First-principles data

3R-TaSe2 [R3m], at 6 GPa; rev-vdW-DF2; atomic volume 20 Å³/atom; vs lab value: TaSe2 (P63/mmc) at ambient pressure: volume 21.67 Å³/atom (diffraction)
ordered Mg$_{0.25}$Zn$_{0.75}$S [C2/m, #12]; HSE06 hybrid DFT (remark: without LO-TO splitting); top zone-centre optical mode 308 cm⁻¹